Simulation summary

According to GGA-PBEsol, tetragonal MnCo<sub>4</sub>Ni<sub>3</sub> (P-4m2) (-1% [001] uniaxial strain) has a mean density of states in a window of roughly ±0.2 eV centred on E<sub>F</sub> of 0.960 states/eV per atom, a spin polarisation near the Fermi level of -26.01 %, a largest local spin magnetic moment μ<sub>spin</sub> of 3.006 μB, a strain energy E<sub>s</sub> of 0.556 meV atom⁻¹ and a stress along the uniaxial loading direction (positive for tension) of -1.578 GPa.

According to GGA-PBEsol, monoclinic Ge<sub>2</sub>BiSb<sub>3</sub>Te<sub>8</sub> (Pm) (+2.25% shear deformation between [100] and [010]) has a computed band gap of 0.0 eV.

According to LDA, ZrSi3O8 (C2/m) has a hole conductivity effective mass (directional harmonic mean) of 1.575 m_0.

According to GGA-PBE, tetragonal YPb<sub>2</sub>TaO<sub>6</sub> (P4/mmm) (at 8 GPa) has a cell volume per atom of 14 Å3/atom.

According to GGA-PBEsol, a 2D sheet of Bi<sub>5</sub>SbSeTe<sub>8</sub> has a hole conductivity effective mass (directional harmonic mean) of 0.580 m_0.

According to MACE-MPA-0 (machine-learned potential), WC3O8 (C2) has a cell volume per atom of 10 Å3/atom.

According to PET-OMat-S (machine-learned potential), trigonal Cu<sub>2</sub>SSe (P3m1) has a cell volume per atom of 19 Å3/atom.

At the r²SCAN level, MgZnZr2O6 (Cm) shows a density of 5.552 g/cm³, a mean nearest-neighbour (NN) spacing of 2.046 Å, a cell parameter a of 12.84 Å, a lattice constant b of 3.211 Å, a cell length c of 5.345 Å and an interaxial angle β in the conventional cell of 92.57 degrees.

At the LDA level, orthorhombic W<sub>3</sub>Ni<sub>2</sub>Al<sub>4</sub> (C222) shows a mean density of states in a window of roughly ±0.2 eV centred on E<sub>F</sub> of 0.707 states/eV per atom.

According to r²SCAN, rhombohedral SrSc<sub>2</sub>SnO<sub>6</sub> (R32) has a hole conductivity effective mass (directional harmonic mean) of 1.632 m_0.

At the GGA-PBEsol level, monoclinic PbGe<sub>3</sub>Se<sub>4</sub> (Pm) (remark: doubtful: it includes the strain energy of another functional's geometry) shows a formation energy per atom of -0.3 eV/atom.

At the SCAN level, shandite-type Rh<sub>3</sub>Pb<sub>2</sub>Se<sub>2</sub> shows a computed band gap of 0.0 eV.

According to GGA-PBE, spinel magnesium gallate (Fd-3m) ((001) biaxial strain, ε<sub>∥</sub> = +2%, ε<sub>⊥</sub> = 0) has a mean nearest-neighbour (NN) spacing of 2.027 Å, a minimum first-shell distance around Ga of 2.033 Å and a distance from gallium to the furthest atom in its first coordination sphere of 2.058 Å.

According to revPBE, hexagonal Ba<sub>3</sub>Sr<sub>3</sub>Mn<sub>2</sub>N<sub>6</sub> (P-6) (ε<sub>biax</sub> = +3% in the (0001) plane) has a total magnetic moment per atom of 0.1 μB/atom.

At the PET-OMAD-S (machine-learned potential) level, tetragonal GaAlBi<sub>2</sub> (P-4m2) shows an elastic tensor component C<sub>44</sub> of 26.42 GPa, a ν<sub>H</sub> of 0.295, a polycrystalline longitudinal sound velocity of 3.186 km s⁻¹, a S-wave velocity of the polycrystalline material of 1.717 km s⁻¹ and a θ<sub>D</sub> from the mean sound velocity of 179.9 K.

According to PBE+U, rhombohedral SrNiC<sub>2</sub>O<sub>6</sub> (R-3m) has a formation energy per atom of -2.1 eV/atom.

According to GW (G₀W₀@PBEsol), orthorhombic iron disulfide (ε<sub>biax</sub> = +1.5% in the (001) plane) (remark: doubtful: the step to a band edge, which was taken from another method's bands, may not hold here) has a computed direct band gap of 1.056 eV.

At the HSE03 level, monoclinic Zn<sub>3</sub>Al<sub>2</sub>SnO<sub>8</sub> (Cm) shows a computed band gap of 3.3 eV.

According to GW (G₀W₀@PBE), orthorhombic LiC (Immm) (+3% [001] uniaxial strain) has a computed band gap of 5.4 eV.

At the RPBE level, trigonal MnCdTe<sub>2</sub> (P-3m1) (remark: without LO-TO splitting) shows a top zone-centre optical mode of 155 cm^-1.

According to GGA-PBE, FeSb (P63/mmc) has a density of 8.416 g/cm³, a mean nearest-neighbour (NN) spacing of 2.570 Å, a cell parameter a of 4.021 Å, a cell length c of 5.006 Å and an average nearest-neighbor distance at the 8-coordinate Fe site of 2.604 Å. In the lab, it shows a density of 8.05 g/cm³ (hexagonal, X-ray diffraction) and a = 4.06, c = 5.13 Å (NiAs type).

At the GGA-PBEsol level, tetragonal diindium pentatelluride (In<sub>2</sub>Te<sub>5</sub>) (I4/m) (+0.75% [001] uniaxial strain) shows an average Poisson strain of -0.128 %.

According to r²SCAN, orthorhombic MgSiAs<sub>2</sub>O<sub>8</sub> (Amm2) (+2% [010] uniaxial strain) has a cell volume per atom of 11 Å3/atom.

According to GGA-PBEsol, tetragonal In<sub>2</sub>AlAs<sub>3</sub> (I-4m2) has a bulk elastic modulus of 61 GPa.

At the RPBE+D3 level, hexagonal zinc telluride (P6<sub>3</sub>mc) shows a cell volume per atom of 29 Å3/atom. As measured, it has a volume of 27.59 Å³/atom (diffraction).

According to PET-OMat-S (machine-learned potential), cubic copper(II) selenide (CuSe) (F-43m) has a bulk elastic modulus of 71 GPa.

According to optB88-vdW, hexagonal niobium phosphide (NbP) (P-6m2) (ε<sub>biax</sub> = -0.75% in the (10-10) plane) (remark: without LO-TO splitting) has a top zone-centre optical mode of 363 cm^-1. Experiment gives unstrained NbP (I41md) a highest zone-centre phonon of 391 cm⁻¹ (single crystal, Raman at room temperature).

At the GGA-PBE level, LiBiO3 (R-3c) (remark: doubtful) shows a hole conductivity effective mass (directional harmonic mean) of 0.716 m_0.

At the PW91+SOC level, orthorhombic Ga<sub>2</sub>Al<sub>2</sub>NAs<sub>3</sub> (Amm2) shows a computed band gap of 0.0 eV.

At the HSE level, a 2D sheet of Sn<sub>2</sub>BiNbO<sub>6</sub> (in-plane ε<sub>xx</sub> = ε<sub>yy</sub> = +3.2%) shows a computed band gap of 3.6 eV.

At the GGA-PBE level, La2YTiO6 (P3m1) shows a mean density of states in a window of roughly ±0.2 eV centred on E<sub>F</sub> of 0.220 states/eV per atom, a spin polarisation near the Fermi level of 99.99 % and a largest local spin magnetic moment μ<sub>spin</sub> of 0.844 μB.

At the GGA-PBE level, K4CdAs2 (R-3m) shows an average electron effective mass of 0.24 m_0.